rSCAN run on Nb3Te4 (P6_3/m) finished: electronic DOS in a window of about ±0.4 eV centered on the Fermi energy = 0.388 states/eV per atom
LDA run on wurtzite BP, +1% biaxial strain in the (0001) plane (remark: without LO-TO splitting) finished: maximum zone-center phonon frequency (no LO-TO splitting) = 806 cm^-1 [expt.: unstrained BP (zinc blende, F-43m): highest zone-centre phonon = 794 cm⁻¹ (300 K, Raman scattering)]
PBEsol run on AgMg14Sb (P-6m2), +2% uniaxial strain along [0001] finished: mean atomic volume = 22.0 A^3/atom
r2SCAN+D3(BJ) run on InGa2P3 (I-4m2) finished: electron band mass = 0.15 m_e